[PBE+D3(BJ)] SbVSe4 (P-6m2), spins ferromagnetic: net spin moment = 0.15 Bohr magnetons per atom
[PBEsol] Fe2Co4InPb (R-3m, No. 166): net spin moment = 1.39 Bohr magnetons per atom
[HSEsol] chromium sulfide bromide (CrSBr) (Pmmn, No. 59), under 4 GPa pressure: net spin moment = 1.00 Bohr magnetons per atom; vs experiment: CrSBr (orthorhombic layered van der Waals, Pmmn) at ambient pressure: saturation moment per atom 0.9167 μB (single crystal, in a saturating field, magnetization)
[WC] PbFe2HfO6 (R3, No. 146): net spin moment = 0.00 Bohr magnetons per atom
[HSE06] Sr2ZrRuO6 (P4/mmm, No. 123): net spin moment = 0.21 Bohr magnetons per atom
[r2SCAN] Mn2AgAl (P4/mmm, No. 123), AFM, alternating (110) planes: net spin moment = 0.00 Bohr magnetons per atom
[PBEsol] LiLaVAs2 (Pmmm, No. 47), AFM, alternating (100) planes: net spin moment = 0.00 Bohr magnetons per atom
[PBE+U] Eu2Ir3Ga9 (Cmcm, No. 63): net spin moment = 0.00 Bohr magnetons per atom